Formula, Space group, System, Theory, Remark, Result, measured
lead silicide (PbSi6), P-3m1, -, r²SCAN, -, E_form 0.0 eV atom⁻¹, -
YSe2F, P21, -, r²SCAN+rVV10, -, density ρ 4.98 g/cm^3; energy relative to competing phases 60 meV per atom; atomization energy per atom 5.04 eV atom⁻¹, -
calcium nickel molybdenum oxide (CaNiMoO6), P-1, -, r²SCAN+U, the magnetic order is undecided, magnetic moment per atom 0.1 Bohr magnetons per atom, -
NaLa2RuO6, P21/c, -, r²SCAN, -, maximum atomic magnetic moment μ_max 1.58 μ_B; magnetisation μ0M 0.00 T; FM stabilisation energy against the most favourable competing order -9 meV per magnetic atom, "ordered moment 1.87 μB (monoclinic double perovskite, for Ru, 4 K, neutron powder diffraction)"
barium iron cobalt arsenide (Ba2FeCo3As4), Cm, -, r²SCAN, -, average volume per atom 21 A^3/atom, -
Si3BN5, P3, -, r²SCAN, -, average volume per atom 10 A^3/atom, -
aluminum nitride (AlN), Fd-3, start: HSE06, derived from G₀W₀@HSE06, -, G0W0 correction to the HSE06 band gap 1.39 eV, -
GeTaWS7, Pm, -, r²SCAN+rVV10, -, density ρ 5.30 g/cm^3; energy relative to competing phases 45 meV per atom; atomization energy per atom 4.97 eV atom⁻¹; DOS(EF) 0.02 per eV per atom, -
AgSbSe2, R-3m, -, G₀W₀@HSE06 with spin-orbit coupling, -, "E_inv (G0W0, negative for inverted bands) 0.93 eV; energy margin of the class assignment at the G0W0 level 0.93 eV; persistent inversion energy in the single-shot GW approximation 0.93 eV", -
bismuth scandium iridium oxide (BiScIrO6), P42nm, -, r²SCAN+rVV10, -, average volume per atom 12 A^3/atom, -
Be4Mn2B2O11, Cc, -, HSE, -, HSE06 Young's modulus 358 GPa; G_HSE06 147 GPa; Heyd–Scuseria–Ernzerhof (HSE06) bulk modulus B 213 GPa; specific modulus 91.8 GPa cm³/g, -
yttrium vanadium oxide (YVO4), P4/nbm, -, r²SCAN, -, bulk modulus B0 153 GPa, YVO4 (I41/amd): bulk modulus 138 GPa